Simulation summary

When the (40-1) face of I3OSc2 (space group C2/m, no. 12) is calculated with r²SCAN+rVV10, the surface energy is 0.14 J/m^2.
When InGa3N4 (space group Cm) is calculated with G0W0 from r²SCAN, the one-shot GW gap E_g to which the spectrum is adjusted is 2.34 eV and the calculated G₀W₀ gap is 2.34 eV. Measurements on InGa3N4 (alloy, P63mc) find a band gap of 2.55 eV (film, 105 nm, 295 K, optical transmission).
When Br2NaO4Sb3 (space group Amm2, no. 38) is calculated with phonons at Γ and the response to a field (r²SCAN+rVV10), the static relative permittivity supplied to AMSET is 28.9 and the effective polar phonon energy is 37 meV.
When Sr2CaTeO6 (space group P21/c) is calculated with PBEsol, the E_form is -2.47 eV/atom.
We ran HSE06 on pseudowollastonite-type strontium germanate (space group C2/c, no. 15) and found that its E_form is -2.39 eV/atom.
We ran Boltzmann equation in r²SCAN+rVV10 on In4GeSb2Te (space group I-42m) and found that its Wigner coherence term as a fraction of the total lattice thermal conductivity at 300 K (r2SCAN, Boltzmann transport) is 1.50 %, its anisotropy factor κ_lat(max)/κ_lat(min) at T = 300 K from the BTE with the r2SCAN meta-GGA is 1.11, its lattice thermal conductivity along the least conductive direction at 300 K (BTE, r2SCAN) is 5.72 W/m·K, its mean fractional phonon linewidth at T = 300 K from r²SCAN Boltzmann transport calculations is 1.50 % and its average lattice thermal conductivity at 300 K (r2SCAN+rVV10) is 6.13 W/m·K.
We ran DD-r²SCANH with spin-orbit coupling on N2SrTi (space group P4/nmm, no. 129) and found that its calculated energy gap is 2.09 eV. In experiments on N2SrTi (P4/nmm), the band gap is 1.63 eV (polycrystal, optical absorption edge).
When the (0001) face of dysprosium (Dy) (space group P63/mmc, no. 194) is calculated with r²SCAN+rVV10, the E_vac − E_F is 3.46 eV. In the lab, Dy (A3 (hcp), P63/mmc) shows a work function of 3.09 eV (thermionic).
When As7In8Sb (space group F-43m, no. 216) is calculated with r²SCAN+rVV10, the density is 5.62 g/cm³, the E_compound − E_competing phases is 12 meV per atom, the E_coh is 3.17 eV/atom and the total density of states (TDOS) at E_F is 0.00 per eV per atom.
We ran isotropic Eliashberg theory in r²SCAN on AsSc2Se (space group P63/mmc, no. 194) and found that its r2SCAN superconducting transition temperature from isotropic Eliashberg theory is 0.0 K.
We ran Boltzmann equation in the hybrid HSE06 on LaTeCl (space group P4/nmm) and found that its κ_C/(κ_P + κ_C) at 300 K (phonon BTE, HSE06) is 3.39 %, its anisotropy factor κ_lat(max)/κ_lat(min) at T = 300 K from the BTE with the HSE06 hybrid functional is 1.29, its lattice thermal conductivity along the least conductive direction at 300 K (BTE, HSE06) is 2.78 W/m·K, its HSE06 mean relative line width of the phonon modes at 300 K from the Peierls-Boltzmann equation is 2.00 %, its orientationally averaged κ_ph at T = 300 K from the BTE with HSE06 force constants is 3.33 W/m·K and its κ_l,avg (HSE06, T = 300 K, grain size 20 nm) is 1.98 W/m·K.
When HgInLu (space group P63mc, no. 186) is calculated with PBEsol, the calculated energy gap is 0.00 eV.